compound	space group	case	experimental value	method	remark	result
rhombohedral Cu3AsS4	R3m	-	Cu3AsS4 (Pmn21): band gap = 1.24 eV	HSE06	-	calculated band gap 0.00 eV
tetragonal ZnSiTeO6	P42nm	(211) facet	-	r2SCAN	may be polar	surface energy 1.26 J/m²
NaLa7Ta7IO32	P1	-	-	r2SCANh	-	density 7.40 g/cm³; energy above competing phases 10 meV/atom
monoclinic CaAs2O6	C2/c	-	-	r2SCAN	-	magnetic moment 0.00 μB per atom
monoclinic ZrSn3O8	P2/m	(20-1) facet	-	r2SCAN	-	surface energy 1.21 J/m²
Hf5Tl2B8	P-3m1	-	-	r2SCAN	-	calculated band gap 0.00 eV
tetragonal Li2TeO4	P4122	-	volume = 10.82 Å³/atom (diffraction)	r2SCAN	-	volume 10.8 Å³ per atom
cubic Ni13Ir8Al2B6	Fm-3m	-	-	r2SCAN	-	bulk modulus 241 GPa
trigonal Ti5Re3Ru	P3m1	-	-	r2SCAN	the magnetic order is undecided	largest atomic moment 0.39 μB; magnetisation 0.00 T; size of the spin polarisation at Fermi level 0.00 %; lead of parallel spins over the best other order -3 meV per magnetic atom
GaAs	-	-	bulk modulus = 74.8 GPa (zincblende)	r2SCAN+rVV10	-	bulk modulus 75 GPa
Sc11Ge10	I4/mmm	-	-	r2SCAN	-	magnetic moment 0.00 μB per atom
tetragonal LiCuZn4In2Te8	P-42m	-	-	r2SCAN+rVV10	-	shear modulus 20 GPa; Young's modulus 53 GPa
Cr2VBO6	Pnma	(021) surface	-	r2SCAN	-	surface energy 1.81 J/m²
CsInTe2	C2/c	-	-	r2SCAN+rVV10	-	density 4.87 g/cm³; energy above competing phases -66 meV/atom; cohesive energy 3.02 eV/atom
rhombohedral InSbO3	R-3	-	-	HSE06	-	calculated least direct gap 4.18 eV
Hf4OsIrPd2Sn2AsTe	R3m	(10-14) surface	-	r2SCAN	may be polar	surface energy 1.66 J/m²
trigonal BiCuS2	P3m1	(01-11) facet	-	r2SCAN	-	surface energy 0.29 J/m²
RbHf2Zr2N5	R-3m	-	-	r2SCAN	-	shear modulus 100 GPa; Young's modulus 253 GPa
rhombohedral Sc4TaC4	R-3m	-	-	r2SCAN	-	shear modulus 54 GPa; Young's modulus 138 GPa
triclinic CuV2O6	P-1	-	-	r2SCAN+U	the magnetic order is undecided	magnetic moment 0.11 μB per atom
cubic NpN	Fm-3m	-	-	r2SCAN	-	volume 15.3 Å³ per atom
monoclinic TiWO2(PO4)2	P21	-	-	r2SCAN+U	-	volume 13.5 Å³ per atom
rhombohedral Ni2Al4Se	R-3m	(0001) facet	-	r2SCAN	-	work function 5.08 eV
Cd2In2Te5	C2	-	-	r2SCAN+rVV10	-	density 5.75 g/cm³; energy above competing phases 6 meV/atom; cohesive energy 2.75 eV/atom